DFT results

With PET-OMat-S (machine-learned potential), we obtain for TiMo₂Ni₉ [Fmmm, No. 69] a cell volume per atom of 11.8 Å³/atom.

With PBEsol, we obtain for Ru₂RhNiAl₄ [Pmm2, No. 25] (-3% uniaxial strain along [100], other dimensions held) a strain energy of 13.28 meV/atom and a uniaxial tensile stress (negative in compression) of -11.38 GPa.

With B3PW91, we obtain for Zn₃WN₄ [I4̄2m, No. 121] a computed band-gap energy of 3.66 eV. As measured, Zn3WN4 (Pmn21) has a band gap of 4.0 eV (powder, diffuse reflectance).

Calculations on NiIn₄Cu₂ [I4/mmm, No. 139] with PBEsol yield a mean density of states in a window of roughly ±0.2 eV centred on EF of 0.301 states/eV per atom, a G_VRH of 37.17 GPa, a modulus of elasticity (Hill average) of 98.45 GPa, a single-crystal elastic constant C11 of 130.1 GPa, a single-crystal elastic constant C12 of 82.67 GPa and a single-crystal elastic constant C13 of 73.64 GPa.

Calculations on HfSnSe₂Te₂ [C2/m, No. 12] (-1% biaxial strain in the (100) plane) with LDA yield a mean density of states in a window of roughly ±0.2 eV centred on EF of 0.474 states/eV per atom.

Calculations on WMoIrCo [Pmmm, No. 47] (-1.2% biaxial strain in the (001) plane) with LDA yield a computed band-gap energy of 0.00 eV.

With HSE06, we obtain for BaGa₅ [P6/mmm, No. 191] a lowest zone-centre optic mode frequency (negative when imaginary) of 58.99 1/cm.

Calculations on Ca3PCl3 [Cmmm] with HSE06 yield a formation energy from the elements of -2.17 eV per atom.

Calculations on SrMgCu₂ [R3m, No. 160] with r2SCAN yield a crystallographic density Dx of 4.249 g/cm^3, a mean NN distance of 2.719 Å, an a of 4.299 Å, a lattice parameter c of 17.51 Å and a Cu-site bond length averaged over the 6 nearest neighbours of 2.584 Å.

Calculations on Li4Ge4AsP3 [R3m] with HSE06 yield a harmonic mean of the directional hole effective masses of 0.420 m_e, a G_VRH of 25.63 GPa, a modulus of elasticity (Hill average) of 63.45 GPa, a single-crystal elastic constant C11 of 126.6 GPa, a single-crystal elastic constant C12 of 23.29 GPa and a single-crystal elastic constant C13 of 17.92 GPa.

Calculations on PbB₂SiO₆ [R3̄, No. 148] with MACE-MPA-0 (machine-learned potential) yield a bulk modulus of 143 GPa.

Calculations on V₃Ni₂ [I4/mmm, No. 139] (-1% uniaxial strain along [001]) with r2SCAN yield an a of 2.508 Å, a lattice parameter c of 18.88 Å, a crystallographic density Dx of 7.557 g/cm^3, a mean NN distance of 2.508 Å, a minimum first-shell distance around Ni of 2.508 Å and a d_max from Ni to its first coordination shell of 2.569 Å.

With r2SCAN, we obtain for Ga₃Al₂N₅ [Imm2, No. 44] a computed band-gap energy of 2.92 eV. In experiments on Al0.4Ga0.6N (alloy, wurtzite, P63mc), the band gap is 4.22 eV (film, 295 K, optical transmission).

With optB88-vdW, we obtain for CaRu₂Ge₂ [I4/mmm, No. 139] a cell volume per atom of 18.7 Å³/atom.

Calculations on Sr2Ca [R-3m] with HSE06 yield a formation energy from the elements of 0.02 eV per atom.

With HSE06, we obtain for GdLiO₂ [R3̄m, No. 166] a computed band-gap energy of 4.30 eV.

Calculations on Al₂Ga₂GeSb₂Te [C2, No. 5] with HISS+SOC yield an isotropic aggregate VS of 2.744 km/s and a θD from elastic constants of 300.0 K.

Calculations on Ba₂OsH₆ [Fm3̄m, No. 225] with WC yield a lowest zone-centre optic mode frequency (negative when imaginary) of 100.7 1/cm.

Calculations on Cd₂SSe [Pmm2, No. 25] with PET-MAD-S 1.6+D3(BJ) (machine-learned potential) yield a cell volume per atom of 26.6 Å³/atom.

Calculations on RuAl₂ [Fddd, No. 70] with LDA (remark: without LO-TO splitting) yield a maximum zone-center phonon frequency (no LO-TO splitting) of 475 1/cm.

With PBEsol, we obtain for Ba3NiO4 [I4/mmm] a cell volume per atom of 16.8 Å³/atom.

Calculations on CaNi₄O₈ [R3̄m, No. 166] (-1% uniaxial strain along [0001]) with v2-sregTM yield a magnetic moment per atom of 0.15 μ_B/atom.

Calculations on Rb₂Cs₂HgP₂ [R3̄m, No. 166] with BLYP yield a harmonic mean of the directional hole effective masses of 2.220 m_e.

Calculations on K6Cd3O [C2/m] with r2SCAN yield a mean density of states in a window of roughly ±0.2 eV centred on EF of 0.515 states/eV per atom.

Calculations on SrB₂O₄ [Cccm, No. 66] with r2SCAN yield a harmonic mean of the directional hole effective masses of 2.208 m_e.

Calculations on CdPb₃Se₄ [Pm3̄m, No. 221] with LDA yield a mean density of states in a window of roughly ±0.4 eV centred on EF of 0.186 states/eV per atom.

Calculations on wurtzite MgSe with SOGGA11-X (remark: doubtful: it includes the strain energy of another functional's geometry) yield an E − E(NiAs-type) of -96.95 meV/atom.

Calculations on CdInAlSe3Te [P1] with PET-OMat-S (machine-learned potential) yield a cell volume per atom of 30.1 Å³/atom.

With PBEsol, we obtain for VWMo2Si8 [Pmmm] a θD from elastic constants of 689.7 K.

With r2SCAN, we obtain for Sb₂SiO₅ [Cmc2₁, No. 36] (remark: doubtful: it relaxed to a cell whose proportions differ from the given one's by over 8%) a cell volume per atom of 13.6 Å³/atom.

With HSE12s, we obtain for NbW3Si8 [Pmmm] a cell volume per atom of 13.5 Å³/atom.

Calculations on PtTe [R-3m] (-1.6% biaxial strain in the (0001) plane) with rVV10 yield a cell volume per atom of 24.2 Å³/atom. As measured, unstrained PtTe (R-3m) has a volume of 22.65 Å³/atom (diffraction).